PET-OMat-S+D3(BJ) (machine-learned potential) predicts that monoclinic NbAs₂ (space group No. 12) ((001) in-plane biaxial strain of +1%) has a lowest optical phonon at the zone centre (negative if imaginary) of 123.9 cm⁻¹.
r2SCAN+SOC predicts that orthorhombic Ta₃Rh₅ (space group No. 38) has a computed band gap of 0.00 eV.
CHGNet 0.3.0+D3(BJ) (machine-learned potential) gives tetragonal CuGaI₄ (space group No. 82) (external pressure of 2 GPa) a lowest optical phonon at the zone centre (negative if imaginary) of 41.67 cm⁻¹.
PET-OMat-S (machine-learned potential) gives Cd2SnSe4 (space group I-42m) a bulk modulus of 23 GPa.
MACE-MPA-0 (machine-learned potential) predicts that tetragonal Sn₂PbSi (space group No. 122) (under uniaxial strain of +2% in the [110] direction, other dimensions fixed) has an energy relative to the unstrained cell of 1.764 meV/atom and a uniaxial stress, positive in tension of 0.856 GPa.
In experiments on unstrained In2O3 (bixbyite, Ia-3), the band gap is 2.7 eV (indirect, from optical absorption, approximate). hybrid DFT (HSE06) predicts that Rh2O3(II)-type In₂O₃ ((001) in-plane biaxial strain of +1.5%) has a computed band gap of 2.37 eV.
DFT (PBEsol) gives tetragonal MgAs₂ (space group No. 98) (external pressure of 4 GPa) a lowest optical phonon at the zone centre (negative if imaginary) of 69.35 cm⁻¹.
vdW-DF3-opt1 gives rhombohedral Ca₂SSe (space group No. 160) a volume of 24.0 Å³ per atom.
WC predicts that cubic InNbCu₄ (space group No. 216) has a net moment of 0.26 μB per atom.
r2SCAN+rVV10 gives L12 Ni₃Ge (space group No. 221) (-0.8% [111] uniaxial strain) a volume of 10.9 Å³ per atom.
RS-DDH predicts that tetragonal KNaMg₂P₂ (space group No. 99) has a computed band gap of 2.46 eV.
DFT (r2SCAN) gives hexagonal CsMgCl₃ (remark: without LO-TO splitting) a top optical phonon of 382 cm⁻¹.
hybrid DFT (HSE06) gives orthorhombic AgCNS (space group No. 58) ((001) in-plane biaxial strain of -0.75%) a computed smallest direct gap of 3.434 eV, an energy relative to the unstrained cell of 0.139 meV/atom and a mean in-plane stress, positive in tension of -0.140 GPa.
In the lab, Ti3N4 (I-43d) shows a bulk modulus of 290 GPa (X-ray P-V equation of state in a diamond anvil cell). DFT (r2SCAN) gives monoclinic Ti₃N₄ (space group No. 12) a bulk modulus of 224 GPa.
DFT (PBEsol) gives ScAg2In4 (space group P4/mmm) a bulk modulus of 75 GPa.
DFT (r2SCAN) gives rhombohedral CuGePTe (space group No. 160) an energy of formation of -0.03 eV per atom.